Computed values

## BiVO4 (bismuth orthovanadate) in C2
PET-OMAD-S (machine-learned potential) results
volume per atom: 15.0 Å³ per atom
experiment: BiVO4 (Pbcn): volume = 13.51 Å³/atom (diffraction)

## LuMgNO in P4/mmm, (110) plane strained biaxially by +3%
rSCAN results
energy relative to the unstrained structure: 23.01 meV atom⁻¹
mean biaxial stress (tension positive): 10.00 GPa

## SnHgSe2 in P63mc
rVV10 results
elastic stiffness constant C13: 13.82 GPa
elastic stiffness constant C33: 37.85 GPa
elastic stiffness constant C44: 3.02 GPa
Hill-averaged Poisson ratio: 0.376

## bcc columbium
SevenNet-0 (machine-learned potential) results
volume per atom: 18.3 Å³ per atom
experiment: volume = 18.56 Å³/atom (diffraction)

## In (indium metal) in I4/mmm
r²SCAN results
remark: doubtful: the k-mesh, or the interpolation on it, may be too coarse
lattice parameter a: 3.209 Å
unit-cell parameter c: 5.102 Å
avg. NN distance rNN: 3.209 Å
experiment: a = 3.251, c = 4.947 Å (bct, 293 K)

## Li4CuNCl2 in Immm
HSE06 results
theoretical lowest direct band-gap energy E_dir: 2.530 eV

## Ti3Co2Ir3 in P-62m, -1.2% axial strain in the [0001] direction
r²SCAN results
average Poisson strain: 0.288 %

## TiRuTe in F-43m, on the lattice of TiFeTe
r²SCAN results
static εr: 24.8

## CsCu2BiCl6 in R-3, at 0.5 GPa
PBEsol results
lowest Γ-point phonon frequency excluding acoustic modes (imaginary reported as negative): 14.26 cm^-1
ε∞ (isotropic average): 3.688
n∞ (orientational average): 1.921
birefringence (ne − no): -0.354

## Sn5GeAs6 in Cm
rVV10 results
modulus of rigidity (Hill average): 19.77 GPa
E_Hill: 49.55 GPa
highest Γ-point phonon frequency of the simulation cell: 233.8 cm^-1
mixing enthalpy with respect to C2/m GeAs and C2/m SnAs: 6.955 meV atom⁻¹
Hill-averaged Poisson ratio: 0.253

## In2TeSe in Cm
LDA (VWN) results
theoretical band gap: 0.17 eV

## BaMgTl2Cl6 in R-3
r²SCAN results
remark: without LO-TO splitting
maximum zone-center phonon frequency (no LO-TO splitting): 257 cm^-1

## CuCOBr in Pmn21
r2SCAN+D3(BJ) results
volume per atom: 19.5 Å³ per atom

## Mg4Al3GaAs4O4 in P1
HSE06 results
formation energy: -1.50 eV/atom

## Lu3GaN in Pm-3m
r²SCAN results
density: 10.53 g/cm^3
avg. NN distance rNN: 2.479 Å
lattice parameter a: 4.579 Å
average Lu-site bond length (2 nearest neighbors): 2.289 Å

## Hf3TaS6Se2 in C2/m
r2SCAN+D3(BJ) results
formation energy: -1.62 eV/atom

## Ga4AlN2As3 in R3m
PET-OMAD-S (machine-learned potential) results
elastic stiffness constant C44: 37.77 GPa
Hill-averaged Poisson ratio: 0.316
theoretical Vickers hardness (Hv, empirical model): 5.787 GPa
isotropic aggregate VP: 5.194 km/s
aggregate shear-wave velocity VS: 2.696 km/s
Debye temperature from elastic constants: 345.4 K

## LaScO3 in P21/m
PBEsol results
n∞ (orientational average): 2.060
experiment: LaScO3 (Pnma): refractive index = 2.11 (film, ellipsometry at 400 nm)

## MgPbZnSnTe4 in P2/m
PET-MAD-S 1.6 (machine-learned potential) results
formation energy: -0.49 eV/atom

## Mg3SSeTe in Imm2
r²SCAN results
volume per atom: 27.3 Å³ per atom

## ZnTe in P6422, -0.8% uniaxial strain along [1-100]
HSE06 results
theoretical band gap: 1.39 eV
experiment: unstrained ZnTe (F-43m): band gap = 2.3 eV (300 K)

## SrLaAgSeTe2 in Cmcm
r²SCAN results
formation energy: -1.60 eV/atom

## NaKAuP in Ama2
BEEF-vdW results
effective mass of electrons: 0.40 m_0

## Ga2Al2As2PSb in P2
HSE06 results
formation energy: -0.45 eV/atom